{"formula": "Cu3Sn", "sg": "Pm-3m", "measured": "Cu3Sn (Cmcm): volume 14.29 Å³/atom (293 K, diffraction)", "xc": "DFT-PBEsol", "volume [Å³ per atom]": 14}
{"formula": "Hf3S", "sg": "R-3c", "case": "on the lattice of Ti3S", "xc": "LDA (VWN)", "density of states within about 0.2 eV of the Fermi level [states/eV per atom]": 0.499}
{"formula": "TiNi5", "sg": "Cmmm", "case": "uniaxial strain ∥ [001]: -2%", "xc": "MACE-MPA-0 (machine-learned potential)", "remark": "without LO-TO splitting", "highest zone-center phonon frequency [cm⁻¹]": 265}
{"formula": "Mo3Rh5", "sg": "Amm2", "xc": "MACE-MPA-0 (machine-learned potential)", "bulk modulus [GPa]": 283}
{"formula": "InAlGa2Sb3As", "sg": "Pm", "xc": "DFT-PBEsol", "remark": "without LO-TO splitting", "highest zone-center phonon frequency [cm⁻¹]": 312}
{"formula": "V4GaSnC2", "sg": "P-6m2", "xc": "r²SCAN-L", "density of states within about 0.2 eV of the Fermi level [states/eV per atom]": 0.661}
{"formula": "B-V2O5", "sg": "C2/c", "measured": "V2O5 (Pmmn): volume 12.91 Å³/atom (diffraction)", "xc": "DFT-PBEsol", "volume [Å³ per atom]": 10}
{"formula": "HfZrS4", "sg": "P2/m", "case": "(001)-plane biaxial strain: -0.8%", "xc": "rev-vdW-DF2", "energy relative to the unstrained cell [meV/atom]": 0.890, "mean in-plane stress, positive in tension [GPa]": -0.764}
{"formula": "Ag2Ga2SeSTe2", "sg": "C2", "xc": "evGW0@r²SCAN", "theoretical band gap [eV]": 1.5}
{"formula": "Pt3Au2", "sg": "P-3m1", "case": "(11-20)-plane biaxial strain: +3%", "xc": "DFT-r2SCAN", "lattice constant a [Å]": 2.841, "lattice constant c [Å]": 12.29, "density [g/cm³]": 19.47, "mean distance to the nearest neighbour [Å]": 2.725, "shortest distance from Pt to its first shell of neighbours [Å]": 2.725, "longest distance from Pt to its first shell of neighbours [Å]": 2.971}
{"formula": "Co2NiAl", "sg": "P4/mmm", "xc": "DFT-PBEsol", "volume [Å³ per atom]": 11}
{"formula": "SnGeO4", "sg": "I41md", "xc": "PET-OMAD-S+D3(BJ) (machine-learned potential)", "volume [Å³ per atom]": 11}
{"formula": "CuAgSn", "sg": "R-3m", "xc": "DFT-PBEsol", "density of states within about 0.2 eV of the Fermi level [states/eV per atom]": 0.306, "shear modulus (Hill average) [GPa]": 24.60, "Young's modulus (Hill average) [GPa]": 67.64, "elastic constant C11 [GPa]": 146.3, "elastic constant C12 [GPa]": 79.22, "elastic constant C13 [GPa]": 60.54}
{"formula": "Ca2PtAu", "sg": "Fm-3m", "xc": "HSE12s", "density of states within about 0.2 eV of the Fermi level [states/eV per atom]": 0.346, "mean Fermi velocity [10⁵ m/s]": 8.982}
{"formula": "CsRbLa2O4", "sg": "P-6m2", "xc": "vdW-DF-cx", "theoretical smallest direct gap [eV]": 3.220}
{"formula": "Lu3Se2SF3", "sg": "R32", "xc": "DFT-PBEsol", "hole mass (harmonic mean over directions) [m_e]": 0.437, "shear modulus (Hill average) [GPa]": 49.08, "Young's modulus (Hill average) [GPa]": 127.9, "elastic constant C11 [GPa]": 198.1, "elastic constant C12 [GPa]": 118.6}
{"formula": "Ni3In", "sg": "P63/mmc", "case": "+3% biaxial strain in the (11-20) plane", "xc": "HISS", "remark": "doubtful: the cell isn't fully relaxed", "volume [Å³ per atom]": 14}
{"formula": "CuAgHgSiTe4", "sg": "I-4", "xc": "revTPSS", "remark": "doubtful: the gap is so narrow that the bands may be crossed or inverted", "theoretical band gap [eV]": 0.0}
{"formula": "V10InGa", "sg": "C2/m", "case": "(100)-plane biaxial strain: +2%", "xc": "DFT-PBEsol", "lowest optical phonon at the zone centre (negative if imaginary) [cm⁻¹]": 57.39}
{"formula": "Cu7Al", "sg": "Fm-3m", "case": "in the Rh7Al lattice", "xc": "PBEsol+SOC", "theoretical band gap [eV]": 0.0}
{"formula": "NiAg2", "sg": "I4/mmm", "xc": "DFT-r2SCAN", "remark": "doubtful: the average over energy may be far from the value at the Fermi level itself, and can even change the other way", "density of states within about 0.2 eV of the Fermi level [states/eV per atom]": 0.670, "mean Fermi velocity [10⁵ m/s]": 4.546}
{"formula": "TaCu", "sg": "P4/nmm", "xc": "DFT-PBEsol", "remark": "without LO-TO splitting", "highest zone-center phonon frequency [cm⁻¹]": 205}
{"formula": "MgTaRh2", "sg": "I4/mmm", "xc": "DFT-PBEsol", "density of states within about 0.2 eV of the Fermi level [states/eV per atom]": 0.366, "mean Fermi velocity [10⁵ m/s]": 5.388, "shear modulus (Hill average) [GPa]": 79.11, "Young's modulus (Hill average) [GPa]": 210.3, "elastic constant C11 [GPa]": 279.9, "elastic constant C12 [GPa]": 149.6}
{"formula": "TlInSeCl6", "sg": "I-4", "case": "uniaxial strain ∥ [001]: -1.6%", "xc": "GW (G0W0 from r²SCAN)", "theoretical smallest direct gap [eV]": 4.121}